DFT results

Compound, Symmetry, Case, observed, Theory, Volume [Å³ per atom]
Hf4AuGeC2, P-6m2, -3% biaxial strain in the (0001) plane, -, DFT-HSE06, 16
tetragonal Al8Ni3Rh3Ru2, "P4mm, #99", -, -, DFT-PBEsol, 13
monoclinic ReSe10Ta4, "Cm, #8", -, -, rVV10, 22
B2 RuV, "Pm-3m, #221", -, volume 13.50 Å³/atom (diffraction), BLYP, 14
orthorhombic NbPtSi, "Imma, #74", -, NbPtSi (Pnma): volume 15.00 Å³/atom (diffraction), MACE-MPA-0 (machine-learned potential), 15
C8H2F4Se4, C2/m, at 4.5 GPa, -, rVV10, 14
orthorhombic NiSiZr2, "Amm2, #38", -, -, DFT-PBEsol, 17
trigonal Cd6S2SeTe3, "P3m1, #156", -, -, SevenNet-l3i5 (machine-learned potential), 32
stannite Cu2HgGeS4, I-42m, -, volume 19.84 Å³/atom (diffraction), PBEsol+SOC, 19
4H-CGe, -, -4.5% axial strain in the [0001] direction, -, MACE-MPA-0 (machine-learned potential), 12
TiCoCuNi, F-43m, -, -, PET-OMat-S (machine-learned potential), 12
Lu4FeZn3, P4/mmm, -, -, DFT-HSE06, 21
orthorhombic BiLa2O4Te2Y, "Amm2, #38", -3% axial strain in the [010] direction, -, MACE-MPA-0 (machine-learned potential), 21
rhombohedral Pt3W, "R-3m, #166", -, -, HISS, 15
tetragonal AmO2, "I41/amd, #141", -, AmO2 (Fm-3m): volume 12.95 Å³/atom (diffraction), DFT-r2SCAN, 17
cubic CTa, -, -, volume 11.04 Å³/atom (diffraction), BLYP, 12
orthorhombic Co2CuNbTi, "Ama2, #40", -, -, PET-OMat-S (machine-learned potential), 14
tetragonal CoNb5Zn4, "P4/mmm, #123", -, -, DFT-HSE06, 16
scheelite NbO4Y, -, +2% isotropic strain within the (001) plane, unstrained NbO4Y (C2/c): volume 12.36 Å³/atom (diffraction), DFT-r2SCAN, 13
monoclinic Br3Cd3Sb, "Pm, #6", -, -, DFT-PBEsol, 36
rhombohedral Ca4Se5Zn, "R-3m, #166", -, -, DFT-PBEsol, 24
orthorhombic AgAu7CuSn3, "Imm2, #44", -1.2% axial strain in the [010] direction, -, DFT-PBEsol, 18
monoclinic MnSe3Ta, "P21/m, #11", -, -, rVV10, 21
CrNi6Sn, P4/mmm, -1% uniaxial strain along [001], -, DFT-r2SCAN, 12
rhombohedral Al2In2N5Sc, "R3m, #160", "30% unlike-species pairs, R3m ordering", -, DFT-r2SCAN, 13
vacancy-ordered double perovskite I6K2Sn, "Fm-3m, #225", -, -, DFT-r2SCAN, 44
tetragonal Ba6CuMg, "I4/mmm, #139", -, -, DFT-PBEsol, 46
orthorhombic Co2FeNi4Pt, "Pmmm, #47", -, -, DFT-PBEsol, 11
rhombohedral Al2MgS4, "R-3m, #166", -, Al2MgS4 (Pnma): volume 19.10 Å³/atom (diffraction), vdW-DF3-opt2, 21
tetragonal CrHf8, "I4/mmm, #139", -, -, PET-OMat-S (machine-learned potential), 21
wurtzite PoZn, -, -, PoZn (F-43m): volume 31.39 Å³/atom (diffraction), DFT-r2SCAN, 32
cubic perovskite BaO3Zr, -, -1% isotropic strain within the (110) plane, unstrained BaO3Zr (Pm-3m): volume 14.73 Å³/atom (diffraction), TM, 15